Calculated properties

r2SCAN predicts that the (110) surface of vacancy-ordered double perovskite cesium hexachlorotungstate(IV) (space group Fm$\bar{3}$m, no. 225) (film 7.2 angstroms in thickness) has a surface formation energy of 0.1 J/m^2.

As measured, YTaO4 (P2/c) has an optical gap of 5.1 eV (at an unstated temperature, from absorption and luminescence, on a powder). r2SCAN gives H substituting for O (3-fold site) in M'-YTaO4 (space group P2/c) (1 in 16) a computed width of the largest electronic gap close to E$_{F}$ of 3.773 eV and a computed energy of the lowest unoccupied state relative to the highest occupied state of 0.747 eV.

PBEsol gives neutral nitrogen at an interstitial site ($\mathrm{N_{i}}$) in ordered PtGe$_{0.25}$Si$_{0.75}$ (space group Pmc2$_{1}$, no. 26) (32-atom supercell, elemental reference states) a defect formation enthalpy ΔH$_{f}$ of 1.7 eV.

PBE+D3(BJ) gives ordered Sn$_{0.5}$Ge$_{0.5}$Se$_{2}$ (space group P2/m, no. 10) (remark: doubtful) a N(E) within ~0.2 eV of E$_{F}$ of 0.135 states/eV per atom.

r2SCAN gives the (11-20) surface of Pb3Sn2SSe4 (space group R3m) (6.4 Å film) a ⟨d$_{NN}$⟩ of 2.690 Å, a film thickness t from the outermost nuclear positions of 4.265 Å and a shortest interatomic contact of 2.402 Å.

MACE-MPA-0+D3(BJ) (machine-learned potential) gives the (100) surface of rutile SnO2 (space group P42/mnm) (7.3 Å film) a surface formation energy of 1.5 J/m^2.

PBE gives neutral carbon at an interstitial site ($\mathrm{C_{i}}$) in MoSi2-type FeAl$_{2}$ (space group I4/mmm, no. 139) (cell size N$_{atoms}$ = 27) (remark: doubtful: the moment doesn't fit the electron count, so bands are partly filled on this k-mesh) a net μ$_{spin}$ per cell of 1.521 μB and a largest atomic spin magnetic moment of 0.622 μB.

LDA predicts that the (100) surface of barium platinum silicide BaPtSi$_{3}$ (space group I4mm, no. 107) (film 8.8 angstroms in thickness) has a WF of 3.8 eV.

PBEsol gives the (100) surface of Ag2CuSn (space group Pmn21) (9.2 Å film) a surface formation energy of 0.8 J/m^2.

Experimentally, In0.5Ga0.5N (alloy, wurtzite, P63mc) has a band gap of 1.75 eV (film, 295 K, optical absorption). HSE06@PBE gives InGaN2 (space group P3m1) a computed width of the largest electronic gap close to E$_{F}$ of 1.356 eV and a computed energy of the lowest unoccupied state relative to the highest occupied state of 1.356 eV.

PBEsol predicts that a substitutional mercury impurity at the indium site ($\mathrm{Hg_{In}}$) (6-fold site) in indium gallium oxide InGaO$_{3}$ (space group Cm, no. 8) (1-in-6 replacement) has a net μ$_{spin}$ per cell of 1 μB and a largest atomic spin magnetic moment of 0.213 μB.

PET-OMat-S (machine-learned potential) gives CdHgZnS3 (space group Cm) a formation energy from the elements of -0.5 eV/atom.

WC predicts that hexagonal close-packed lithium metal has a N(E) within ~0.4 eV of E$_{F}$ of 0.474 states/eV per atom.

Experiment gives Sr2CoReO6 (I4/m) a = 5.563, c = 7.952 Å (diffraction). PBE predicts that Sr2CoReO6 (strontium cobalt rhenium oxide) (space group I4/m) has an a of 5.584 Å and a lattice parameter c of 8.011 Å.

In the lab, the (110) surface of GaP (F-43m) shows an electron affinity of 3.74 eV ((110) face, photoemission ionisation energy less the band gap). PBEsol predicts that a (110)-oriented 3C-gallium phosphide surface (film 9.7 angstroms in thickness) has a conduction band minimum below the vacuum level of 4.5 eV.

PBE gives a neutral Al vacancy in A15 Mo3Al (space group Pm-3n) (32-atom cell) a N(E) within ~0.4 eV of E$_{F}$ of 0.481 states/eV per atom.